Simulation summary

vdW-DF-cx run on In2B3N5 in Fmm2, at 1.5 GPa finished: cell volume per atom = 11 Å³ per atom
GGA-PBEsol run on Mo2WZr3N6 in P3m1, #156, pressurized to 20 GPa finished: density of electronic states g(E) within roughly 0.4 eV on either side of the Fermi level = 0.411 states/eV per atom
PET-MAD-S 1.6 (machine-learned potential) run on B4Al2P5As in Pmm2, #25 finished: formation enthalpy = -0.3 eV atom⁻¹
SevenNet-0 (machine-learned potential) run on TlZnGd in P63/mmc, #194, biaxial ε_∥ = -0.8%, (0001) plane finished: strain-induced change in total energy = 0.675 meV atom⁻¹, average of the two in-plane principal stresses (tension taken as positive) = -0.566 GPa
GGA-PBEsol run on ordered Ta0.5Nb0.5C in P-6, #174 finished: cell volume per atom = 12 Å³ per atom
GGA-PBE run on ScSbO4 in Cmmm, #65, [001]–[010] shear strain: +5.4% finished: calculated band gap = 1.4 eV
GGA-PBEsol run on Hf2Ti3N5 in I4/mmm finished: density of electronic states g(E) within roughly 0.2 eV on either side of the Fermi level = 0.402 states/eV per atom
GGA-PBEsol run on Bi2RuFeO6 in R3, -0.5% biaxial strain in the (0001) plane (remark: doubtful) finished: density of electronic states g(E) within roughly 0.2 eV on either side of the Fermi level = 0.675 states/eV per atom, spin polarization near the Fermi level = 22.94 %
r2SCAN meta-GGA run on TaScO4 in Cmc21, #36, uniaxial strain ∥ [010]: +1.5% finished: strain-induced change in total energy = 0.632 meV atom⁻¹, σ (uniaxial, tension positive) = 1.272 GPa
SevenNet-l3i5 (machine-learned potential) run on MoWGe2Si2 in Cm, #8 finished: lowest zone-center optical phonon frequency (negative if imaginary) = 70.60 cm⁻¹
rev-vdW-DF2 run on MnBaAsCl in Cm, #8, biaxial ε_∥ = +2.4%, (001) plane finished: net magnetization = 0.0 μB/atom
GGA-PBE run on Au2MnBa in P4/mmm, #123, biaxial ε_∥ = -1%, (110) plane finished: net magnetization = 1.1 μB/atom
GGA-PBE run on MoN in P63/mmc finished: formation enthalpy = -0.4 eV atom⁻¹; vs observed: MoN (phase not stated): formation enthalpy = -17 kcal/mol
r²SCAN0 run on MnBi2S4 in R-3m finished: largest atomic spin magnetic moment = 4.551 μB
GGA-PBE run on ilmenite-type MgGeO3 in R-3, on the lattice of MgTiO3 finished: calculated E_g^dir = 3.956 eV; vs observed: unstrained MgGeO3 (Pbca): optical gap = 5.68 eV (polycrystal, 295 K, diffuse reflectance)
GGA-PBEsol run on Al8As7Sb in Pmm2 (remark: doubtful) finished: ⟨ε_∞⟩ = 10.03, zero-frequency electronic refractive index (directional average) = 3.167
r²SCAN+D3(BJ) run on ordered AlAs0.5Sb0.5 in F-43m, #216 finished: electron effective mass = 0.14 mₑ
GGA-PBE run on V2CaO6 in C2/m, #12 finished: calculated E_g^dir = 2.826 eV
GGA-PBE run on Zn2CdMgS4 in Pm, #6, biaxial ε_∥ = +3%, (001) plane finished: cell volume per atom = 23 Å³ per atom
HSE06@PBE run on Al4AsPSb2 in Pm, #6, pressurized to 4.5 GPa finished: calculated band gap = 1.1 eV
GFN1-xTB (tight binding) run on ordered AlP0.6As0.4 in R3m, #160 finished: cell volume per atom = 21 Å³ per atom
GGA-PBEsol run on CuRb2Cl4 in Cmce, #64, biaxial ε_∥ = +2%, (001) plane finished: calculated band gap = 0.0 eV
PBE+D3(BJ) run on Li4SiGeO6 in Cm, #8, uniaxial strain ∥ [001]: +1.2% finished: calculated E_g^dir = 4.557 eV
DFT-LDA run on WGe2SiO8 in Cmm2, #35 finished: formation enthalpy = -2.2 eV atom⁻¹
r2SCAN meta-GGA run on GeSb2Te4, atomically thin sheet finished: direction-averaged hole mass m_h (harmonic mean) = 0.252 mₑ, mean 2D Young's modulus = 93.88 N/m
HSE06@PBE run on AlGaBN3 in Cm, #8, pressurized to 4 GPa finished: calculated E_g^dir = 3.809 eV
GGA-PBE run on wurtzite MgTe in P63mc, -3% biaxial strain in the (10-10) plane (remark: without LO-TO splitting) finished: highest optical phonon frequency at Γ = 262 cm⁻¹
GGA-PBE run on CdBaOS in R3m, #160 finished: electron effective mass = 0.23 mₑ
DFT-LDA run on Sn2Ir in Fm-3m, #225 finished: cell volume per atom = 21 Å³ per atom; vs observed: volume = 21.22 Å³/atom (diffraction)
DFT-LDA run on InScYN3 in P3m1, #156 (remark: doubtful: it includes the strain energy of another functional's geometry) finished: formation enthalpy = -1.4 eV atom⁻¹
GGA-PBEsol run on In2GaAs3 in Cmcm, #63 finished: lattice constant a = 4.360 Å, unit-cell edge length b = 24.56 Å, c = 5.686 Å, crystal density = 5.718 g/cc, nearest-neighbor distance averaged over all atoms = 2.580 Å, distance from indium to the closest atom in its first coordination shell = 2.676 Å
LDA+SOC run on ordered Mg0.5Cd0.5S in P3m1, #156, at the lattice parameters of MgCdSe2 finished: calculated E_g^dir = 1.212 eV